Computed values

[r2SCAN+rVV10] NbKS2 (space group P21/m, No. 11) (remark: the magnetic order is undecided): magnetic moment = 0.00 μ_B/atom
[r²SCAN] Ti2O3 (space group C2/m, No. 12): volume per atom = 10.6 Å³ per atom [experimental value: Ti2O3 (R-3c): volume 10.53 Å³/atom (diffraction)]
[r²SCAN] In2CdSiO6 (space group Cmc21, No. 36): volume per atom = 12.2 Å³ per atom
[HSE06] SrLi2SiTe4 (space group Pnma, No. 62): calculated bandgap energy = 2.46 eV
[r2SCAN, of the electrons alone, at long wavelengths] Nb6HfBaK3Rb3O21 (space group P1, No. 1): linear birefringence = 0.081, RI = 2.200
[r²SCAN] CuBe2BS4 (space group Pmn21): high-frequency dielectric constant ε_∞ (r2SCAN) = 6.15
[Boltzmann equation in r2SCAN] SnWO4 (space group Pnna): relative coherence contribution to the lattice thermal conductivity at 300 K (BTE, r2SCAN) = 34.14 %, lattice thermal conductivity anisotropy ratio κ_max/κ_min at 300 K (BTE, r2SCAN) = 1.19, smallest principal value of the lattice thermal conductivity tensor at 300 K from the Boltzmann transport equation with r²SCAN = 1.52 W m⁻¹ K⁻¹, ⟨Γ/ω⟩ (phonon BTE, r2SCAN, 300 K) = 6.88 %, avg. lattice thermal conductivity (LTC) at 300 K with the r2SCAN meta-GGA = 1.7 W m⁻¹ K⁻¹
[r2SCAN+rVV10] MoW5 (space group P-3m1, No. 164): calculated bandgap energy = 0.00 eV